First-principles data

## Y<sub>5</sub>AsSb<sub>4</sub> (I4/mmm, tetragonal)
MACE-MPA-0 (machine-learned potential) results
lowest optical phonon at the zone centre (negative if imaginary): 39.31 cm⁻¹

## Cd<sub>2</sub>AgAlTe<sub>4</sub> (cadmium silver aluminum telluride) (I-42m, tetragonal)
PBEsol results
hole mass (harmonic mean over directions): 0.226 m_e
shear modulus (Hill average): 15.56 GPa
Young's modulus (Hill average): 41.90 GPa
elastic constant C11: 58.89 GPa
elastic constant C12: 38.60 GPa

## SnSi<sub>5</sub>C<sub>2</sub> (Amm2, orthorhombic)
HSE06 results
remark: without LO-TO splitting
highest zone-center phonon frequency: 757 cm⁻¹

## CuAuHgSiSe<sub>4</sub> (I-4, tetragonal)
HSE06 results
calculated band gap: 0.6 eV

## intermetallic Mg<sub>2</sub>CoSn (P6<sub>3</sub>/mmc, hexagonal), -2% uniaxial strain along [11-20]
r2SCAN+rVV10 results
density of states within about 0.2 eV of the Fermi level: 0.526 states/eV per atom
energy relative to the unstrained cell: 2.821 meV/atom
uniaxial stress, positive in tension: -2.542 GPa

## BiSbTe2Br2 (Pm)
HSE06+D3 results
calculated band gap: 1.5 eV

## CaLu<sub>2</sub>O<sub>4</sub> (calcium lutetium oxide) (Fd-3m, cubic)
r2SCAN results
mean electron effective mass: 0.41 electron masses

## intermetallic Li<sub>3</sub>MgLa<sub>2</sub>Pd<sub>4</sub> (C222, orthorhombic)
r2SCAN results
density: 6.191 g/cm³
mean distance to the nearest neighbour: 2.773 Å
lattice constant a: 5.610 Å
lattice constant b: 12.76 Å
lattice constant c: 5.610 Å
mean distance from Mg to its 8 nearest neighbours: 2.747 Å

## intermetallic Lu<sub>2</sub>CuAl<sub>3</sub> (P3m1, trigonal), on the lattice of Y2CuAl3
PBEsol results
resistivity at 300 K: 28 μΩ cm

## Fr<sub>4</sub>K<sub>2</sub>I<sub>5</sub>Br (C2/m, monoclinic)
r2SCAN results
highest zone-centre vibration of the computed cell: 108.8 cm⁻¹
energy of mixing from Fr2KI3 and Fr2KBr3 in the P-3m1 structure: 1.520 meV/atom

## SiSnO<sub>4</sub> (Cmmm, orthorhombic)
DD-RSH-CAM results
calculated band gap: 5.9 eV

## alpha-dibismuth tritelluride, -3% uniaxial strain along [11-20]
rVV10 results
calculated smallest direct gap: 0.251 eV
expt.: unstrained Bi2Te3 (R-3m): smallest direct gap = 0.18 eV

## Sn3Se2I2 (C2/m)
r2SCAN+rVV10 results
mean distance from the Se site to its 5 nearest neighbours: 2.938 Å

## Ra<sub>3</sub>Sr<sub>3</sub>SO<sub>5</sub> (Cm, monoclinic)
LDA results
remark: doubtful: it includes the strain energy of another functional's geometry
energy of mixing from RaSrS2 and RaSrO2 in the R-3m structure: 53.63 meV/atom

## ZrAuCl6 (P-1), -3% biaxial strain in the (010) plane, other dimensions held
r2SCAN+D3(BJ) results
calculated band gap: 0.0 eV

## calcium ferrite-type strontium indium oxide, +2.4% uniaxial strain along [001], other dimensions held
PBEsol results
static dielectric constant: 15
expt.: unstrained SrIn2O4 (Pnma): static permittivity = 12.3 (polycrystal, 96.5% dense, microwave dielectric measurement)

## Sr2Cu2CoO2S2 (I4/mmm)
optB88-vdW results
net magnetic moment: 0.2 μB per atom

## CsPdI<sub>3</sub> (cesium palladium iodide) (C2/m, monoclinic)
r2SCAN results
calculated band gap: 1.3 eV

## Ba2Zn2SiGe (P-6m2)
MACE-MPA-0 (machine-learned potential) results
elastic constant C44: 22.78 GPa
Poisson's ratio (Hill average): 0.257
longitudinal speed of sound in a polycrystal: 3.891 km/s
transverse speed of sound in a polycrystal: 2.224 km/s
elastic Debye temperature: 242.2 K

## Sr<sub>4</sub>Pd<sub>4</sub>Sb<sub>3</sub>As (Imm2, orthorhombic)
PBEsol results
highest zone-centre vibration of the computed cell: 219.2 cm⁻¹
energy of mixing from SrPdSb and SrPdAs in the P63/mmc structure: 8.073 meV/atom

## Zr<sub>2</sub>TiS<sub>3</sub>H<sub>3</sub>Br<sub>3</sub> (Cm, monoclinic)
rev-vdW-DF2 results
calculated smallest direct gap: 1.589 eV

## Ba<sub>2</sub>LiAuAs<sub>2</sub> (barium lithium gold arsenide) (P-6m2, hexagonal), +2% biaxial strain in the (10-10) plane, other dimensions held
PET-OMat-S (machine-learned potential) results
lowest optical phonon at the zone centre (negative if imaginary): 54.85 cm⁻¹

## InGa<sub>2</sub>As<sub>3</sub> (indium gallium arsenide) (I-4m2, tetragonal)
PET-OMAD-S (machine-learned potential) results
mean lattice thermal conductivity at 300 K: 14.84 W/(m K)
lattice thermal conductivity across the c axis at 300 K: 16.37 W/(m K)
lattice thermal conductivity along the c axis at 300 K: 11.78 W/(m K)
mean lattice thermal conductivity at 300 K with a single isotope of each element: 14.94 W/(m K)

## CsK2Cu3As2 (R-3m), at 4 GPa
PBEsol results
remark: doubtful
mean electronic relative permittivity: 9.946
long-wavelength refractive index (mean over directions): 3.154